Computed values

compound & symmetry & case & observed & method & remark & workfunction [eV] \\
\hline
Ti$_5$RuFe$_4$ & P4/mmm & (110) facet, film thickness 6.3 Å & - & DFT-r2SCAN & doubtful & 4.60 \\
Sc$_3$O & R$\bar{3}$c & (10$\bar{1}$0) facet, film thickness 8.1 Å & - & DFT-r2SCAN & - & 3.06 \\
Nb$_4$SiBi$_2$ & I4/mcm & (101) facet, film thickness 11.1 Å & - & r²SCAN+SOC & - & 3.94 \\
Ta$_2$Nb & - & (10$\bar{1}$0) thin film, approximately 12 Å thick, {211} in cubic notation & - & SCAN+rVV10 & - & 3.97 \\
SrRuGe$_3$ & I4mm & (100) facet, film thickness 13.3 Å & - & WC & - & 3.80 \\
Au$_2$GeBi$_2$ & P$\bar{1}$ & (010) facet, film thickness 6.0 Å & - & DFT-HSE06 & - & 4.34 \\
Co$_3$Al$_4$ & R$\bar{3}$m & (0001) facet, film thickness 19.2 Å & - & DFT-HSE06 & - & 4.42 \\
hafnium diboride (HfB$_2$) & - & (10$\bar{1}$1) thin film, about 15 Å thick, with vanadium in place of the outermost hafnium & - & DFT-PBEsol & - & 4.89 \\
TiNi$_5$Cu$_2$ & I4/mmm & (100) facet, film thickness 5.4 Å & - & DFT-HSE06 & - & 4.66 \\
Ti4SnC2P & P-6m2 & (11-20) surface, 4.7 Å film & - & DFT (LDA) & - & 4.14 \\
AgCrTe$_2$ & R$\bar{3}$m & (10$\bar{1}$0) facet, film thickness 3.4 Å & - & DFT-PBEsol & - & 4.96 \\
CrNiN$_2$ & I$\bar{4}$2d & (110) facet, film thickness 4.5 Å & - & DFT-PBEsol & - & 4.80 \\
titanium monofluoride (TiF) & - & Cl$_{\mathrm{F}}$ in a sheet, on 1 of 18 sublattice sites & - & DFT (LDA) & - & 4.52 \\
Ta$_2$Nb$_2$Ru & I4/mmm & (110) facet, film thickness 9.0 Å & - & DFT-PBEsol & - & 4.56 \\
Y$_3$FeAg & - & (010) thin film, thickness ≈ 8 Å, indices referred to the ordered cell, Au substituted for the outermost Ag & - & DFT-HSE06 & doubtful & 2.86 \\
Pt2PdB & Cmcm & (110) surface, 9.7 Å film & - & DFT-HSE06 & - & 5.28 \\
CoPt$_3$ & I4/mmm & (100) facet, film thickness 7.6 Å & - & WC & - & 5.21 \\
LaRhPF & P4/nmm & (100) surface, 7.8 Å film & - & r²SCAN+SOC & - & 3.51 \\
MgPt2In & - & (100) film, about 8 Å thick ({110} on the underlying tetragonal axes) & - & MS-PBEl & - & 4.13 \\
W$_7$Ag & Cmmm & (100) facet, film thickness 7.9 Å & - & r²SCAN+SOC & - & 4.22 \\
UAs2 & P4/nmm & (100) surface, 7.8 Å film & - & DFT (LDA) & - & 4.41 \\
ordered Hf$_{0.5}$Ti$_{1.5}$CN & P4mm & (110) facet, film thickness 10.9 Å & - & HISS & - & 3.07 \\
Hf$_2$As & P$\bar{6}$2m & (10$\bar{1}$0) facet, film thickness 12.5 Å & - & TASK & - & 3.59 \\
VRh$_2$ & - & (100) thin film, about 10 Å thick, with platinum in place of the outermost rhodium & - & DFT-PBEsol & - & 4.89 \\
Ta$_4$Rh$_5$ & I4/mmm & (100) facet, film thickness 4.2 Å & - & r²SCAN+SOC & - & 4.46 \\
Pt$_2$AuAg$_3$ & P$\bar{3}$m1 & (0001) facet, film thickness 7.1 Å & - & GAM & doubtful & 4.60 \\
Hf2Mo3Si4 & P21/c & (010) surface, 6.7 Å film & - & DFT-r2SCAN & - & 3.78 \\
Ni$_3$AgAl$_4$ & P4/mmm & (110) facet, film thickness 10.2 Å & - & DFT (LDA) & - & 4.79 \\
TaNiGe & Pnma & (100) facet, film thickness 6.2 Å & - & DFT-PBEsol & - & 4.85 \\
TiNbFe$_4$ & P$\bar{3}$m1 & (10$\bar{1}$0) facet, film thickness 8.1 Å & - & DFT-r2SCAN & doubtful & 4.24 \\
Ni$_3$Au$_2$CuSn$_6$ & P$\bar{3}$1m & (11$\bar{2}$0) facet, film thickness 10.6 Å & - & DFT-PBEsol & - & 4.42 \\
MoTe2 & P21/m & sheet, 1 layer & MoTe2 (1T' (monoclinic), P21/m): work function 4.5 eV (film, UPS) & DFT (LDA) & - & 4.78 \\